First-principles data

At the HSE06 level, rhombohedral VMoF6 (space group R-3, #148) (under uniaxial strain of +1.5% in the [11-20] direction) shows a highest spin moment of any atom of 2.002 μB, an elastic strain energy of 0.331 meV/atom and an applied uniaxial stress (σ > 0 for tension) of 0.537 GPa. According to mBEEF, tetragonal CaCoMnGe2 (space group I-4m2, #119) (remark: doubtful: the run may have ended in a false, metastable or unconverged electronic or spin state) has a highest spin moment of any atom of 3.539 μB. According to PBEsol+SOC, PbMn2I6 (space group C2/m) has a highest spin moment of any atom of 4.356 μB and a maximum magnitude of the site-projected orbital moment of 0.027 μB. According to HSE06, tetragonal BaMn2As2O (space group P4/mmm, #123) has a highest spin moment of any atom of 4.116 μB. According to optB88-vdW+U, VInSbF6 (space group P3) has a highest spin moment of any atom of 2.755 μB. According to rVV10, orthorhombic CuGeO3 (ε_biax = +0.5% in the (001) plane) (remark: not the ground state) has a highest spin moment of any atom of 0.646 μB, an elastic strain energy of 0.310 meV/atom and an average in-plane stress (σxx + σyy)/2 (tensile > 0) of 0.801 GPa. According to LDA, monoclinic NiC2N2SeS (space group Cm, #8) (under uniaxial strain of +3% in the [010] direction) has a highest spin moment of any atom of 1.234 μB. At the HSE03 level, Rb2CrF5 (space group P4/mmm) shows a highest spin moment of any atom of 2.559 μB. At the HSE06 level, NiCoS2 (space group P-4m2) (+1% uniaxial strain along [100]) (remark: doubtful: the cells may be in different spin or electronic states, so their differences needn't come from the stated change) shows a highest spin moment of any atom of 2.415 μB. According to r2SCAN, orthorhombic MnO2 (space group Pnnm, #58) (external pressure of 4.5 GPa) has a highest spin moment of any atom of 2.604 μB. Experiment gives MnO2 (P42/mnm) at ambient pressure an ordered moment of 2.34 μB (for Mn). At the PBEsol level, rhombohedral CrWF6 (space group R-3, #148) shows a highest spin moment of any atom of 2.262 μB. At the r2SCAN level, rhombohedral Ba2SrMn2O8 (space group R-3m, #166) (ε_biax = -1.5% in the (0001) plane) shows a highest spin moment of any atom of 1.536 μB, an elastic strain energy of 2.956 meV/atom and an average in-plane stress (σxx + σyy)/2 (tensile > 0) of -2.136 GPa. According to r²SCAN+D3(BJ), hexagonal NdHI2 (space group P63/mmc, #194) (keeping the LaHI2 lattice) has a highest spin moment of any atom of 2.713 μB. At the r²SCAN+D3(BJ)-ATM level, orthorhombic YMoO3 (space group Pnma, #62) (under uniaxial strain of -1.2% in the [001] direction) (remark: not the ground state) shows a highest spin moment of any atom of 1.890 μB. According to r²SCAN+rVV10, monoclinic CaFeOS (space group P21, #4) (ε_biax = -1.2% in the (100) plane) has a highest spin moment of any atom of 3.185 μB. According to PBEsol+SOC, monoclinic CoSr2I6 (space group C2/m, #12) has a highest spin moment of any atom of 2.312 μB and a maximum magnitude of the site-projected orbital moment of 0.241 μB.